Calculated properties

Calculations on Cd4 S3 Se1 (R3m) with GGA-PBE yield a cell parameter a of 4.240 angstrom, a cell parameter along the c axis of 83.20 angstrom, a D_calc of 4.806 g/cm3, a nearest-neighbor distance averaged over all atoms of 2.580 angstrom, a shortest S–neighbor distance in the first coordination shell of 2.564 angstrom and a distance from S to its farthest first-shell neighbor of 2.583 angstrom.
Calculations on NaNbSe2 (P63/mmc) (+2.4% biaxial strain in the (0001) plane) with GGA-PBEsol yield a computed band gap of 0.46 eV.
With GFN1-xTB (tight binding), we obtain for tetragonal cuprous mercuric iodide (+2.4% (100) biaxial strain, out-of-plane dimension fixed) a hole effective mass (harmonic mean over directions) of 1.732 m_0, a strain-induced change in total energy of 4.672 meV/atom and a mean biaxial stress (tension positive) of 0.873 GPa.
Calculations on an isolated sheet of Br6 Pb1 Ti1 (uniaxially strained by +3.2% along a shortest lattice vector, transverse dimensions unchanged) with HSE yield an electron affinity (EA) of 4.83 eV.
Calculations on Cr1 O4 V1 Zn1 (Imma) with r²SCAN yield a magnetic moment per atom of 0.00 Bohr magnetons per atom.
With optB88-vdW, we obtain for GaSn (I-4m2) a DOS near EF (about ±0.2 eV) of 0.574 states/eV per atom and a ⟨vF⟩ of 10.27 10⁵ m/s.
Calculations on corundum-type indium sesquioxide (R-3c) with GGA-PBE yield a formation energy of -1.49 eV per atom. Experiment gives it a formation enthalpy of -925.92 kJ/mol (α, 298 K).
With MACE-MPA-0 (machine-learned potential), we obtain for Co1 Ni1 Si6 W1 (P3m1) a lowest optical phonon frequency at Γ (imaginary shown as negative) of 80.66 cm-1.
Calculations on CuAu-ordered InGaP2 (P-4m2) with GGA-PBEsol yield a K0 of 74 GPa.
Calculations on Si4 Ti1 Zr1 (Amm2) with GGA-PBE yield a DOS near EF (about ±0.2 eV) of 0.230 states/eV per atom.
Calculations on Ga2TeSe (P-6m2) (at 2 GPa) with PBE0@PBE yield a computed Eg^dir of 1.411 eV. Experiment gives GaTe0.5Se0.5 (alloy, monoclinic, C2/m) a band gap of 1.8 eV (nanostructure, photoluminescence).
Calculations on PbSnO3 (Cmcm) with PBE+D3(BJ) (remark: without LO-TO splitting) yield a top zone-centre optical mode of 602 cm-1.